{"compound": "InPdTi6", "space_group": "No. 200", "method": "DFT (r2SCAN)", "volume [Å³/atom]": 17.0}
{"compound": "Al5Fe6W", "space_group": "No. 65", "method": "DFT (r2SCAN)", "volume [Å³/atom]": 12.2}
{"compound": "AlRuCe", "space_group": "No. 62", "method": "DFT (r2SCAN)", "interband ε2 (0.5 eV)": 63, "interband ε2 (0.75 eV)": 50, "interband ε2 (1 eV)": 35, "interband ε2 (1.25 eV)": 30, "interband ε2 (1.5 eV)": 30, "interband ε2 (2 eV)": 32}
{"compound": "CoHfLa2", "space_group": "No. 62", "method": "DFT (r2SCAN)", "unscreened plasma energy of free electrons [eV]": 1.97, "least unscreened plasma energy over polarisations [eV]": 1.81, "lowest plasmon [eV]": 11.20, "plasmonic quality −ε1/ε2 at 633 nm": 0.26, "sunlight absorbed by an opaque piece [%]": 36, "daylight through a 10 nm film [%]": 19}
{"compound": "AlPtNiMn", "space_group": "No. 119", "method": "DFT (r2SCAN)", "interband ε2 (0.5 eV)": 29, "interband ε2 (0.75 eV)": 20, "interband ε2 (1 eV)": 15, "interband ε2 (1.25 eV)": 11, "interband ε2 (1.5 eV)": 12, "interband ε2 (2 eV)": 13}
{"compound": "PuNiAs", "space_group": "P63/mmc", "method": "DFT (r2SCAN)", "wavelength (dip in reflectance) [nm]": 490, "reflectance (dip in reflectance) [%]": 41}
{"compound": "ULa3Cs3S8", "space_group": "No. 166", "method": "r2SCAN+rVV10", "net magnetic moment [μB/atom]": 0.13}
{"compound": "Hg3SeS2", "space_group": "Cmc21", "method": "r2SCAN+rVV10", "interband ε2 (0.5 eV)": 3.9, "interband ε2 (0.75 eV)": 3.5, "interband ε2 (1 eV)": 3.2, "interband ε2 (1.25 eV)": 3.1, "interband ε2 (1.5 eV)": 3.0, "interband ε2 (2 eV)": 3.2}
{"compound": "AgCsC2", "space_group": "No. 131", "method": "DFT (r2SCAN)", "field gradient Vzz (Cs) [×10²¹ V/m²]": -0.46, "field gradient's asymmetry (Cs)": 0.00, "quadrupole coupling size (Cs) [MHz]": 0.038, "highest NQR line (Cs) [MHz]": 0.008, "field gradient Vzz (Ag) [×10²¹ V/m²]": -39.7, "field gradient's asymmetry (Ag)": 0.06}
{"compound": "Bi3RbO4Cl2", "space_group": "No. 38", "method": "DFT (r2SCAN)", "field gradient Vzz (Rb) [×10²¹ V/m²]": -2.63, "field gradient's asymmetry (Rb)": 0.92, "quadrupole coupling size (Rb) [MHz]": 8.48, "highest NQR line (Rb) [MHz]": 4.80, "field gradient Vzz (O) [×10²¹ V/m²]": -7.74, "field gradient's asymmetry (O)": 0.13}
{"compound": "InPd2La2", "space_group": "No. 127", "method": "DFT (r2SCAN)", "quadrupole coupling size (Pd) [MHz]": 192, "highest NQR line (Pd) [MHz]": 54.5, "field gradient Vzz (In) [×10²¹ V/m²]": 5.94, "field gradient's asymmetry (In)": 0.00, "quadrupole coupling size (In) [MHz]": 111, "highest NQR line (In) [MHz]": 18.5}
{"compound": "C7H15ClN2O4", "space_group": "No. 1", "method": "r2SCAN+rVV10", "volume [Å³/atom]": 8.1, "measured": "volume = 8.63 Å³/atom (293 K, diffraction)"}
{"compound": "Be2Hf", "space_group": "No. 191", "method": "DFT (r2SCAN)", "interband ε2 (3 eV)": 6.4, "interband ε2 (5 eV)": 8.2}
{"compound": "La2Ir4ZnAs3", "space_group": "P-4m2", "method": "DFT (r2SCAN)", "remark": "metallic, and in good metals electrons carry most of the heat", "bulk over shear modulus": 2.63, "longitudinal sound speed [km/s]": 4.52, "transverse sound speed [km/s]": 2.27, "mean sound speed [km/s]": 2.55, "Debye temperature [K]": 287, "minimum lattice thermal conductivity [W/(m K)]": 0.72}
{"compound": "LiMgPdSn-type CoFeMnGe", "method": "DFT (r2SCAN)", "volume [Å³/atom]": 12.1}
{"compound": "Zr3Cu4", "space_group": "I4/mmm", "method": "DFT (r2SCAN)", "volume [Å³/atom]": 16.5}
{"compound": "TiAgCsO3", "space_group": "No. 15", "method": "DFT (r2SCAN)", "mean electron effective mass [m_e]": 0.68}
{"compound": "VRbFrSe3", "space_group": "No. 12", "method": "r2SCAN+rVV10", "hole mass (along b) [m_e]": 2.6, "hole mass (at 4° from c) [m_e]": 37}
{"compound": "RhPt3Ge4", "space_group": "Pm", "method": "DFT (r2SCAN)", "unscreened plasma energy of free electrons [eV]": 3.94, "least unscreened plasma energy over polarisations [eV]": 3.52, "lowest plasmon [eV]": 19.13, "sunlight absorbed by an opaque piece [%]": 49, "daylight through a 10 nm film [%]": 21, "width of hyperbolic range [eV]": 0.00}
{"compound": "Cr2Ni5Ir", "space_group": "Pbam", "method": "DFT (r2SCAN)", "site moments (Cr) [μB]": 2.51, "site moments (Ir) [μB]": -0.49}
{"compound": "Ru4Nb3Hf", "space_group": "No. 47", "method": "DFT (r2SCAN)", "magnetisation [T]": 0.12, "spin polarisation at Fermi level [%]": 50}
{"compound": "AlIn2Pt2RhZr3", "space_group": "No. 38", "method": "DFT (r2SCAN)", "field gradient Vzz (Al) [×10²¹ V/m²]": 0.46, "field gradient's asymmetry (Al)": 0.51, "quadrupole coupling size (Al) [MHz]": 1.62, "highest NQR line (Al) [MHz]": 0.465}
{"compound": "Sr5Sb4", "space_group": "No. 64", "method": "r2SCAN+rVV10", "mean electron effective mass [m_e]": 0.86}
{"compound": "AuCuTe2", "space_group": "No. 122", "method": "hybrid DFT (HSE06)", "calculated band gap [eV]": 0.00}